DFT results

HSE predicts that Fe13Ge3 [Pm-3m] (-0.75% uniaxial strain along [110]) has a magnetization M of 2.29 μB per atom.

r²SCAN predicts that Cs2WBr4I2 [I4/mmm] has a mean atomic volume of 37.8 A^3/atom.

r²SCAN predicts that Ba2RuPbS6 [No. 123] (under 2 GPa pressure) has a volume strain ε_V of -3.110 %.

GGA-PBEsol predicts that Sr2Zn4Ga3Sn [No. 115] (under 2 GPa pressure) has a calculated band-gap energy of 0.00 eV.

BLYP gives Au2CdGeS3Se [No. 8] a harmonic average of the effective mass of holes over crystal directions of 0.444 m_e.

r2SCAN+rVV10 predicts that HfCoIn5 [No. 123] has a DOS within ~0.2 eV of E_F of 0.427 states/eV per atom.

r²SCAN gives La2CoNiCu2Si4 [No. 99] (under biaxial strain of +3% in the (110) plane) a total energy per atom referenced to zero strain of 17.07 meV atom⁻¹ and an average in-plane stress (σ_xx + σ_yy)/2 (tensile > 0) of 5.369 GPa.

PET-OMat-S (machine-learned potential) predicts that Co2Ge3 [No. 15] has a ΔH_f of -0.14 eV atom⁻¹.

PET-OMat-S (machine-learned potential) predicts that Nb8Co3Cu [No. 21] has a bulk modulus B of 190 GPa.

rev-vdW-DF2 gives AgSe2O5 [No. 15] a ΔH_f of -0.70 eV atom⁻¹.

r2SCAN+rVV10 gives MnTe2 [No. 164] a crystallographic density D_x of 6.507 g/cc, a nearest-neighbor distance averaged over all atoms of 2.720 Å, an a-axis lattice constant of 3.929 Å, a c-axis lattice parameter of 5.919 Å and a shortest interatomic distance involving Mn of 2.720 Å. In the lab, MnTe2 (Pa-3) shows a density of 6.15 g/cm³ (from lattice constant).

PBEsol+D3 gives BaPb3 [No. 166] a DOS within ~0.4 eV of E_F of 0.505 states/eV per atom.

DFT-LDA gives β-ZrSi a DOS within ~0.2 eV of E_F of 0.278 states/eV per atom and an average v_F of 4.802 10⁵ m/s.

PET-OMat-S (machine-learned potential) predicts that Cu2ZnTiS2Se2 [No. 5] has an energy difference ΔE with respect to the Fmm2 ordered configuration of 0.826 meV atom⁻¹.

rev-vdW-DF2 gives Sc2STe2 [No. 166] a ΔH_f of -1.46 eV atom⁻¹.

HSE predicts that GeZrO3 [No. 221] has a crystallographic density D_x of 5.121 g/cc, a nearest-neighbor distance averaged over all atoms of 2.217 Å, an a-axis lattice constant of 4.096 Å and an average distance from the Zr site to its 6 nearest neighbors of 2.048 Å.

HSE gives Cd6S2SeTe3 [No. 8] (under biaxial strain of +1% in the (001) plane) a calculated band-gap energy of 1.28 eV.

HSE predicts that BaRuO4 [No. 141] has a crystallographic density D_x of 4.428 g/cc, a nearest-neighbor distance averaged over all atoms of 1.918 Å, an a-axis lattice constant of 8.009 Å, a c-axis lattice parameter of 7.071 Å and an average distance from the Ba site to its 8 nearest neighbors of 2.759 Å.

r2SCAN+D4 predicts that WZ GaAs (applied [0001]–[1-100] shear of +1.8%) has a calculated smallest direct gap of 1.020 eV. Experimentally, unstrained GaAs (cubic, F-43m) has a band gap of 1.4 eV (298 K).

r²SCAN predicts that Ca3Zn2Ga [No. 164] (under biaxial strain of -0.5% in the (10-10) plane) has a c-axis lattice parameter of 12.62 Å, a crystallographic density D_x of 3.667 g/cc, a nearest-neighbor distance averaged over all atoms of 3.134 Å, a shortest center-to-vertex distance in the Ca coordination polyhedron of 3.115 Å, a longest center-to-vertex distance in the Ca coordination polyhedron of 3.186 Å and a lattice strain Δd/d_0 of the (10-10) planes of 0.282 %.

r²SCAN gives Pb5HgSe6 [No. 12] (under biaxial strain of +0.75% in the (001) plane) a total energy per atom referenced to zero strain of 0.624 meV atom⁻¹ and an average in-plane stress (σ_xx + σ_yy)/2 (tensile > 0) of 0.486 GPa.

rVV10 predicts that CO2 [P42/mnm] (at 2 GPa) has a lowest Γ-point phonon frequency excluding acoustic modes (imaginary reported as negative) of 127.4 cm-1.

r²SCAN predicts that CaLaGa4 [No. 216] has a ΔH_f of -0.55 eV atom⁻¹.

evGW@r2SCAN gives Ga2TeSe [No. 186] a calculated band-gap energy of 1.56 eV. In the lab, GaTe0.5Se0.5 (alloy, monoclinic, C2/m) shows a band gap of 1.8 eV (nanostructure, photoluminescence).

HSE predicts that GdVO4 [No. 141] (under uniaxial strain of +1.5% in the [110] direction, other dimensions fixed) has a maximum spin magnetic moment on a single atom of 6.845 Bohr magnetons.

MACE-MPA-0 (machine-learned potential) gives USbTe [No. 129] a mean atomic volume of 28.0 A^3/atom. Measurements on USbTe (P4/nmm) find a volume of 28.15 Å³/atom (diffraction).

r²SCAN gives VWZn [P3m1] (+2% biaxial strain in the (11-20) plane) a mean atomic volume of 14.7 A^3/atom.

HSE predicts that MgTiF6 [No. 163] (+1.5% [0001] uniaxial strain) has a calculated smallest direct gap of 7.019 eV, a total energy per atom referenced to zero strain of 0.841 meV atom⁻¹ and a uniaxial normal stress (compression negative) of 1.623 GPa.

GGA-PBEsol gives Nd2MnIr2 [No. 12] an average distance from the Nd site to its 15 nearest neighbors of 3.260 Å.

LAK gives Ca2Pd3AgIn4 [P-4m2] (remark: doubtful) a DOS within ~0.2 eV of E_F of 0.449 states/eV per atom.

DFT-LDA gives V2Ir [No. 139] a bulk modulus B of 283 GPa.

LAK gives SnSi5N8 [No. 6] a harmonic average of the effective mass of holes over crystal directions of 1.229 m_e and an optical transition energy (median) of 10.55 eV.